Q: What does PET-OMat-S (machine-learned potential) give for CdO6Sc2Sn (space group R3) (-0.5% uniaxial strain along [0001])?
A: The cell volume per atom is 12.7 Å³ per atom.

Q: What does r2SCAN+D3(BJ) give for ordered Hf0.5Zr0.5Se5 (space group Amm2) (-3.6% biaxial strain in the (001) plane)?
A: The cell volume per atom is 24.6 Å³ per atom.

Task: estimate the PBEsol result for As2Mo2P (space group Imm2) (Imm2 order with 30% unlike pairs).
Answer: cell volume per atom 16.6 Å³ per atom

Q: What does PET-MAD-S 1.6 (machine-learned potential) give for InNi3S2Sn (space group R-3m) (-0.75% biaxial strain in the (0001) plane)?
A: The cell volume per atom is 16.0 Å³ per atom.

Q: What does r2SCAN give for AuLi2S2Se2Ta (space group Fmm2)?
A: The cell volume per atom is 23.4 Å³ per atom.

Task: estimate the HSE12 result for Ag2NiSn (space group P4/nmm) (remark: doubtful: it relaxed to a cell whose proportions differ from the given one's by over 8%).
Answer: cell volume per atom 16.6 Å³ per atom

Experiment gives NiO3Ti (R-3) a volume of 10.11 Å³/atom (diffraction).
Q: What does PBEsol give for ilmenite NiO3Ti (space group R-3) (R-3 order with 25% unlike pairs)?
A: The cell volume per atom is 9.8 Å³ per atom.

Q: What does HSE06 give for PSc4SnTe2 (space group P2/m)?
A: The cell volume per atom is 23.6 Å³ per atom.

Q: What does HSE06 give for LiAg2NbSe4 (space group P-42m)?
A: The cell volume per atom is 30.6 Å³ per atom.

Q: What does MACE-MPA-0 (machine-learned potential) give for Zr3NbMg2C2 (space group P3m1)?
A: The cell volume per atom is 18.2 Å³ per atom.

Experiment gives unstrained MgTe (P63mc) a volume of 33.00 Å³/atom (diffraction).
Q: What does HSE06 give for B8 MgTe (+1% uniaxial strain along [1-100])?
A: The cell volume per atom is 26.1 Å³ per atom.

Task: estimate the PBEsol result for Al3Fe4GaNb4Ru4 (space group P-43m).
Answer: cell volume per atom 13.6 Å³ per atom

Task: estimate the r2SCAN result for In4La3Y (space group P4/mmm) (+3% uniaxial strain along [100]).
Answer: cell volume per atom 29.9 Å³ per atom

Task: estimate the LDA result for Ba2CoCuN (space group P4/mmm).
Answer: cell volume per atom 21.3 Å³ per atom

Task: estimate the PBEsol result for Sb3Cl14Br (space group I4/m).
Answer: cell volume per atom 29.6 Å³ per atom

Task: estimate the r2SCAN result for PtPdGeSi (space group Pm).
Answer: cell volume per atom 15.6 Å³ per atom

Q: What does SevenNet-l3i5 (machine-learned potential) give for CoFe5Pt4 (space group Cmmm)?
A: The cell volume per atom is 13.4 Å³ per atom.

As measured, BaVAs2O8 (P21/c) at ambient pressure has a volume of 13.99 Å³/atom (diffraction).
Q: What does PET-OMat-S (machine-learned potential) give for BaVAs2O8 (space group C2/m) (at 10 GPa)?
A: The cell volume per atom is 13.1 Å³ per atom.

Task: estimate the MACE-MPA-0 (machine-learned potential) result for Li2AlGaSSe3 (space group P1).
Answer: cell volume per atom 22.9 Å³ per atom

Task: estimate the r2SCAN result for GaIn3S4Te2 (space group Cm).
Answer: cell volume per atom 29.7 Å³ per atom

Q: What does HSE06 give for BeHg3S4 (space group P-43m) (at 0.5 GPa)?
A: The cell volume per atom is 22.3 Å³ per atom.

Task: estimate the rVV10 result for C6Br4O6Ru2 (space group C2/m) (at 2 GPa).
Answer: cell volume per atom 17.5 Å³ per atom

Task: estimate the PBEsol result for Zr3Pd2Cu (space group Cmmm).
Answer: cell volume per atom 17.6 Å³ per atom

Q: What does HSE06+D3(BJ) give for CH3Cl (space group P21/c)?
A: The cell volume per atom is 12.9 Å³ per atom.

Task: estimate the PBEsol result for Al2Ni3PdTi2 (space group P3m1).
Answer: cell volume per atom 13.6 Å³ per atom

Q: What does PBEsol give for Mo4NiPt (space group P2/m)?
A: The cell volume per atom is 14.4 Å³ per atom.

Measurements on Cu (Fm-3m) find a volume of 11.81 Å³/atom (diffraction).
Task: estimate the MEAM (force field) result for Cu.
Answer: cell volume per atom 11.8 Å³ per atom

Task: estimate the PBEsol+D3(BJ) result for PbHg2Te3 (space group P-3m1) (at 3 GPa).
Answer: cell volume per atom 26.6 Å³ per atom

Task: estimate the r2SCAN result for Al2Ba2InS8V (space group P-42m).
Answer: cell volume per atom 27.1 Å³ per atom

Task: estimate the r2SCAN+D3(BJ) result for Ga4In2SeTe5 (space group Cm).
Answer: cell volume per atom 31.3 Å³ per atom

Q: What does PBEsol give for Pd4PtTe (space group C2/m)?
A: The cell volume per atom is 15.6 Å³ per atom.

When unstrained AsNi (P63/mmc) is measured, the volume is 14.07 Å³/atom (diffraction).
Q: What does PBEsol give for niccolite (AsNi) (+1.5% biaxial strain in the (0001) plane)?
A: The cell volume per atom is 14.1 Å³ per atom.